Computed values

cubic Cs3TbF6 in #225, (110) slab, top layer 2 F, then Cs3TbF2, from the bulk band edges by HSE06 (remark: 4f levels left out) => ionization potential 8.3 eV
BaGe(AsO4)2 in C2/m, (100) surface, ending in O over O and As, from the bulk band edges by r2SCAN => ionization potential 9.1 eV
tetragonal Y2Ge2O7 in #96, (001) slab, top layer half a plane of Y2Ge2O2, then O, from the bulk band edges by HSE06 => ionization potential 7.3 eV
SrGaGeH in P3m1, (10-10) surface, ending in Sr over Ge, from the bulk band edges by r2SCAN => ionization potential 2.2 eV
monoclinic SrCu2(SeO3)2Cl2 in #4, (001) slab, top layer Cu, then SeO2Cl, from the bulk band edges by r2SCAN => ionization potential 6.9 eV
monoclinic Pr(HF)(BF4)2F in #11, (001) slab, top layer half a plane of F, then F, from the bulk band edges by r2SCAN (remark: 4f levels left out) => ionization potential 11.3 eV
monoclinic Lu2O2(O2) in #12, (11-1) slab, top layer O, then O and Lu, from the bulk band edges by HSE06 => ionization potential 6.8 eV
monoclinic RbFeP2O7 in #14, (110) slab, top layer O, then half a plane of Rb2O2 and Rb, from the bulk band edges by r2SCAN+U => ionization potential 6.9 eV
monoclinic AsS2 in #4, (21-2) slab, top layer S (out of AsS2), then S, half a plane of As4S6, S and As2S2, from the bulk band edges by r2SCAN+rVV10 => ionization potential 5.7 eV
tetragonal AgCd2AlO4 in #121, (110) slab, top layer O, then 2 Cd, from the bulk band edges by r2SCAN => ionization potential 5.6 eV
monoclinic Ba5Nb2O9(O2) in #15, (110) slab, top layer half a plane of Ba4O2, then O, from the bulk band edges by HSE06 => ionization potential 4.5 eV
triclinic ordered Ge0.4375Si0.5625 in #1, (1-20) slab, top layer Ge4Si4, then Ge3Si5, from the bulk band edges by r2SCAN => ionization potential 4.9 eV
BaTiOF4 in Pbcm, (001) surface, ending in half a plane of OF2 over BaTiF2, from the bulk band edges by r2SCAN => ionization potential 8.4 eV
tetragonal SrTiO3 in #140, (101) slab, top layer half a plane of SrO3, then Ti, SrO3 and Ti, from the bulk band edges by HSE06 => ionization potential 6.9 eV; vs experiment: SrTiO3 (cubic perovskite, Pm-3m): ionisation energy = 7.5 eV ((001) face, photoelectron spectroscopy)
tetragonal LaAgTiO4 in #129, (101) slab, top layer O, then La, from the bulk band edges by r2SCAN => ionization potential 5.5 eV
Ag2InSbS4 in Pmn21, (100) surface, ending in Ag over S, from the bulk band edges by HSE06 => ionization potential 7.2 eV